DFT results

* 1T-CrTe2, 2D form, 2 layers thick: r2SCAN+rVV10 E_vac − E_F 5.47 eV
* L12 HfIr3, zirconium substituting for hafnium, site fraction 1/8: r2SCAN a 3.945 Å, average distance from the dopant site to its 12 nearest neighbors 2.798 Å, change in average atomic volume 0.169 %
* Cd2NF (R-3m), neutral Cd vacancy, 28-atom cell: LDA (remark: doubtful) electronic density of states near the Fermi level (within about 0.4 eV) 0.243 states/eV per atom
* BaCdPF (P4/nmm, No. 129), (100) facet, t_film = 8.7 Å: r2SCAN+D3(BJ) computed band gap E_g 1.43 eV
* NiCu3Al4 (Pmmm, No. 47), neutral copper-site vacancy (14-fold site), relative to the pure elements, supercell of 32 atoms: PET-MAD-S 1.6 (machine-learned potential) energy of formation 0.18 eV
* PdS2, 2D form: r2SCAN ionisation energy 5.71 eV
* ReRuB4 (P-6m2, No. 187), neutral carbon interstitial, relative to the pure elements, supercell of 24 atoms: PBEsol energy of formation 5.47 eV
* cubic perovskite CsHgF3 (Pm-3m, No. 221): PET-MAD-S 1.6 (machine-learned potential) volume 19.3 Å3/atom [measured: volume = 19.09 Å³/atom (diffraction)]
* L12 TaCo3 (Pm-3m, No. 221), niobium substituting for tantalum, site fraction 1/8: PBE electronic density of states near the Fermi level (within about 0.4 eV) 1.052 states/eV per atom
* TaWS2Se2 (P3m1, No. 156), arsenic substituting for sulfur (next to 3 W), site fraction 1/8: PET-OMat-S (machine-learned potential) (remark: doubtful: it includes the strain energy of another functional's geometry) substitution energy 1.53 eV
* CoNiCu (P3m1, No. 156), (11-20) facet, t_film = 6.2 Å: RPBE E_vac − E_F 4.03 eV
* Sb4SeTe5 (C2/m, No. 12), neutral antimony-site vacancy (next to 3 Se and 3 Te), supercell size: 30 atoms: PBE+D3(BJ) (remark: doubtful) net spin magnetization integrated over the cell 0.000 μ_B, max. atomic spin moment m_s 0.000 μ_B
* CoNi2Si6 (P-3m1), Pt substituting for Ni, 1 in 8: PBEsol electronic density of states near the Fermi level (within about 0.4 eV) 0.209 states/eV per atom
* Te3CrO12 (Pmm2, No. 25): PBE (remark: doubtful) mass density 4.739 g/cm³, mean nearest-neighbour distance 1.849 Å, a 5.341 Å, b lattice parameter 10.64 Å, c 3.862 Å, mean interatomic distance between tellurium and its 5 nearest neighbouring atoms 1.923 Å
* Ti3MoSi2C6 (C2, No. 5), (100) facet, t_film = 14.5 Å: r2SCAN+D3(BJ) (remark: doubtful: it includes the strain energy of another functional's geometry) surface formation energy 1.79 J m⁻²
* rutile HfO2 (P42/mnm), (001) surface, 4.8 Å film: PBE ionisation energy 4.76 eV
* AgLiTcCl6 (R3, No. 146), zinc substituting for lithium, site fraction 1/4: PBEsol a 6.224 Å, c 17.37 Å, average distance from the dopant site to its 6 nearest neighbors 2.454 Å, change in average atomic volume 0.804 %
* rock-salt CdS (Fm-3m): LDA bulk modulus B 101 GPa [measured: CdS (wurtzite, P63mc): bulk modulus = 62 GPa (298 K)]
* argutite (GeO2), gallium substituting for germanium, site fraction 1/8: SevenNet-0 (machine-learned potential) substitution energy 1.24 eV
* InGaAl2As2Sb2 (Fmm2, No. 42): PET-OMAD-S (machine-learned potential) volume 27.0 Å3/atom
* Ti (P6/mmm): rev-vdW-DF2 electronic density of states near the Fermi level (within about 0.4 eV) 1.185 states/eV per atom
* In6As5Sb (Pm, No. 6), selenium substituting for arsenic (site 4 of 5), site fraction 1/10: r2SCAN a 7.643 Å, b lattice parameter 4.400 Å, c 10.73 Å, average distance from the dopant site to its 4 nearest neighbors 2.768 Å, change in average atomic volume 1.563 %
* CdI2-type NiO2, 2D form, 3 layers thick: rev-vdW-DF2 E_vac − E_CBM 7.34 eV
* GaInAsSb (P3m1, No. 156), (11-20) facet, t_film = 4.3 Å: PBEsol E_vac − E_CBM 3.74 eV
* MgS (P6_3mc, No. 186), (10-10) facet, t_film = 7.0 Å: PBE ionisation energy 6.63 eV
* CsTi2CP (P4mm, No. 99): LDA computed band gap E_g 0.00 eV
* Ta2VC3 (P-3m1, No. 164), neutral tantalum-site vacancy, supercell size: 24 atoms: PBEsol electronic density of states near the Fermi level (within about 0.4 eV) 0.335 states/eV per atom
* InAlAs2 (P-3m1), (10-10) surface, 10.0 Å film: LDA E_vac − E_F 5.17 eV
* NaCl-type AgI, (110) facet, t_film = 6.3 Å: PBEsol E_vac − E_CBM 4.81 eV
* LiCd (Fd-3m, No. 227), (111) facet, t_film = 11.2 Å: BLYP electronic density of states near the Fermi level (within about 0.2 eV) 0.344 states/eV per atom
* ZnCdAl4O8 (F-43m): MACE-MPA-0+D3(BJ) (machine-learned potential) Hill shear modulus 77.17 GPa, Young's modulus (Voigt–Reuss–Hill average) 203.7 GPa, highest Γ-point phonon frequency of the simulation cell 809.5 cm^-1, energy of mixing ΔE_mix (reference states: ZnAl2O4 and CdAl2O4, both in space group Fd-3m) 10.65 meV atom⁻¹, Poisson's ratio (Voigt–Reuss–Hill average) 0.319, v_L (polycrystal) 7.724 km/s
* MgIn5 (P-62m, No. 189), (10-10) facet, t_film = 10.1 Å: AM05 E_vac − E_F 3.76 eV